In4Sb2S9 (space group P-3c1) / r2SCAN / bulk modulus K 76 GPa
EuZnGe (space group P63/mmc) / r2SCAN / bulk modulus K 56 GPa
zircon-type TmPO4 / r2SCAN / bulk modulus K 164 GPa [experiment: bulk modulus 135 GPa (zircon, high-pressure powder XRD)]
ZrTi3C2S2 (space group P3m1) / r2SCAN / bulk modulus K 182 GPa
BaCuTiS3 (space group Cmcm) / r2SCAN / bulk modulus K 68 GPa
La2ZnIrO6 (space group R-3) / r2SCAN / bulk modulus K 171 GPa
Ba2HfTe4 (space group P21/m) / r2SCAN+rVV10 / bulk modulus K 25 GPa
C8H12O2 (space group P21) / r2SCAN+rVV10 / bulk modulus K 13 GPa
Pt6Cu5Si (space group Cmmm) / r2SCAN / bulk modulus K 218 GPa
Mg4Co (space group Ibam) / r2SCAN / bulk modulus K 47 GPa
GdAg2 (space group I4/mmm) / r2SCAN / bulk modulus K 79 GPa
YNi2SbO6 (space group R3) / r2SCAN+U / bulk modulus K 170 GPa
Y2Cu3AuAl4 (space group P-4m2) / r2SCAN / bulk modulus K 103 GPa
Ba4SrHf5O15 (space group R-3m) / r2SCAN / bulk modulus K 172 GPa
SrPt2GeSi (space group P4/nmm) / r2SCAN / bulk modulus K 112 GPa
NbV2Si6 (space group C222) / r2SCAN / bulk modulus K 185 GPa
Y3Mg3PtCu2 (space group P-62m) / r2SCAN / bulk modulus K 69 GPa
RbSrIrH6 (space group F-43m) / r2SCAN / bulk modulus K 36 GPa
HfTiRh4Zn2 (space group P4/mmm) / r2SCAN / bulk modulus K 206 GPa
cubic BaBiO3 (space group Fm-3m) / r2SCAN / bulk modulus K 121 GPa [experiment: BaBiO3 (C2/m): bulk modulus 157 GPa (high-pressure X-ray diffraction)]
InGeO3 (space group P-31m) / r2SCAN / bulk modulus K 116 GPa
LaY2In9 (space group P4/mmm) / r2SCAN / bulk modulus K 58 GPa
C16H14Cl2CuN4S2 (space group P21/c) / r2SCAN+rVV10 / bulk modulus K 15 GPa
CeCo3B2 (space group P6/mmm) / r2SCAN / bulk modulus K 203 GPa
YbCu2Si2 (space group I4/mmm) / r2SCAN / bulk modulus K 111 GPa [experiment: bulk modulus 168 GPa]
Y2GeTe (space group R-3m) / r2SCAN+rVV10 / bulk modulus K 66 GPa
Ca4InAl (space group C2/c) / r2SCAN / bulk modulus K 27 GPa
FePd5Pt6 (space group Cmmm) / r2SCAN / bulk modulus K 225 GPa
Zr2Mn2C3 (space group C2/m) / r2SCAN / bulk modulus K 153 GPa
C8H10Mn3N8O10 (space group P21/c) / r2SCAN+rVV10 / bulk modulus K 33 GPa
Pd2CuSn (space group Fm-3m) / r2SCAN / bulk modulus K 159 GPa
Zr2Ni3Si4 (space group Cmce) / r2SCAN / bulk modulus K 184 GPa